First-principles data

When tetragonal Hf2LaKO6 (P4/mmm) (pressure: 3 GPa) is calculated with MACE-MPA-0+D3(BJ) (machine-learned potential) (remark: without LO-TO splitting), the top zone-centre optical mode is 808 1/cm.
We ran PET-MAD-S 1.6+D3(BJ) (machine-learned potential) on orthorhombic Zr3HfO8 (Pmm2) ((100)-plane biaxial strain: +1.6%) (remark: without LO-TO splitting) and found that its top zone-centre optical mode is 694 1/cm.
We ran MACE-MPA-0+D3(BJ) (machine-learned potential) on rhombohedral MgGeN2 (R3m) ((0001)-plane biaxial strain: +0.8%) (remark: without LO-TO splitting) and found that its top zone-centre optical mode is 795 1/cm.
When cubic GaIn3P4 (P-43m) is calculated with GGA-PBE (remark: without LO-TO splitting), the top zone-centre optical mode is 317 1/cm.
We ran PET-OMat-S (machine-learned potential) on orthorhombic Ni3RuSi8 (Cmmm) (remark: without LO-TO splitting) and found that its top zone-centre optical mode is 403 1/cm.
We ran rev-vdW-DF2 on rhombohedral SnSeTe (R3m) (remark: without LO-TO splitting) and found that its top zone-centre optical mode is 155 1/cm.
We ran PET-OMat-S (machine-learned potential) on α-CsCl (Pm-3m) (+1.5% biaxial strain in the (001) plane) (remark: without LO-TO splitting) and found that its top zone-centre optical mode is 67 1/cm. Experiment gives CsCl (Pm-3m) a highest zone-centre phonon of 101 cm⁻¹ (film, far-infrared transmission).
We ran r²SCAN on B1 AlN (remark: without LO-TO splitting) and found that its top zone-centre optical mode is 467 1/cm. In experiments on AlN (F-43m), the highest zone-centre phonon is 646 cm⁻¹ (film, infrared spectroscopic ellipsometry).
When orthorhombic TlYBr4 (Cmmm) (uniaxially strained by +2.25% along [001]) is calculated with GGA-PBEsol (remark: without LO-TO splitting), the top zone-centre optical mode is 195 1/cm.
We ran PET-OMAD-S (machine-learned potential) on hexagonal Na3Sb (P63/mmc) (+1.6% biaxial strain in the (0001) plane, other dimensions held) (remark: without LO-TO splitting) and found that its top zone-centre optical mode is 194 1/cm.
When an atomically thin sheet of WS2 (biaxial in-plane strain ε = -2%) is calculated with revPBE (remark: without LO-TO splitting), the top zone-centre optical mode is 432 1/cm.
We ran GGA-PBEsol on tetragonal B2NP (P-4m2) (remark: without LO-TO splitting) and found that its top zone-centre optical mode is 906 1/cm.